formula, symmetry, system, measured, method, remark, result
Sr2ZrTiO6, "Pmm2, no. 25", at 6 GPa, -, WC, -, conduction-band effective mass 1.14 mₑ
low cristobalite (SiO2), -, "+2.4% uniaxial strain along [100], other dimensions held", "unstrained SiO2 (cristobalite, P41212): static permittivity = 3.81 (ceramic, microwave frequency)", GGA-PBEsol, -, static εr 4.0
Bi, "Pm-3m, no. 221", at 10 GPa, -, WC+SOC, doubtful, electronic density of states near the Fermi level (within about 0.2 eV) 0.517 states/eV per atom
HfSi2O6, "C222, no. 21", -, -, GGA-PBE, doubtful: it includes the strain energy of another functional's geometry, formation enthalpy -2.92 eV atom⁻¹
ScGaAl2N4, "P-42m, no. 111", -, -, PBEsol0, -, calculated energy band gap 5.04 eV
cassiterite (SnO2), -, -3% biaxial strain in the (001) plane, -, PW91, -, E(ε) − E(0) 18.37 meV/atom; ⟨σ∥⟩ (tension positive) -7.705 GPa
CdCuSSe, Pmm2, -, -, GGA-PBE, -, formation enthalpy -0.32 eV atom⁻¹
SrS, "Fm-3m, no. 225", on the lattice of SrSe, "unstrained SrS (NaCl type, Fm-3m): zone-centre TO phonon = 194 cm⁻¹", GGA-PBEsol, without LO-TO splitting, top zone-centre optical mode 140 cm^-1
LuTlPI, R3m, -1.2% biaxial strain in the (0001) plane, -, PBE+D3(BJ), -, lattice parameter a 3.994 angstrom; cell length c 25.64 angstrom; theoretical density 7.555 g/cm^3; mean NN distance 2.845 angstrom; shortest center-to-vertex distance in the Lu coordination polyhedron 2.656 angstrom; distance from Lu to its farthest first-shell neighbor 2.656 angstrom
Cu2OSe, "P-4m2, no. 115", +2.25% shear strain between [100] and [001], -, GGA-PBEsol, -, electronic density of states near the Fermi level (within about 0.2 eV) 0.438 states/eV per atom; avg. Fermi velocity vF 4.727 10⁵ m/s
BiVC2, "P6_3mc, no. 186", +2.4% biaxial strain in the (0001) plane, -, PBE+D3(BJ), -, atomic volume 16.8 Å³/atom
CdCaF4, "Cmmm, no. 65", -, -, GGA-PBEsol, -, formation enthalpy -3.00 eV atom⁻¹
TaSiC2, Pmm2, -, -, PET-OMAD-S (machine-learned potential), -, atomic volume 11.4 Å³/atom
Mg2TiGeO6, "R3, no. 146", +2.4% biaxial strain in the (0001) plane, -, MACE-MPA-0+D3(BJ) (machine-learned potential), -, atomic volume 10.5 Å³/atom
K3As, "Fm-3m, no. 225", -, K3As (P63/mmc): volume = 36.99 Å³/atom (diffraction), DFT-LDA, -, atomic volume 29.8 Å³/atom
MgHgZnSe3, "P3m1, no. 156", on the lattice of MgHgZnS3, -, GGA-PBEsol, -, calculated energy band gap 0.00 eV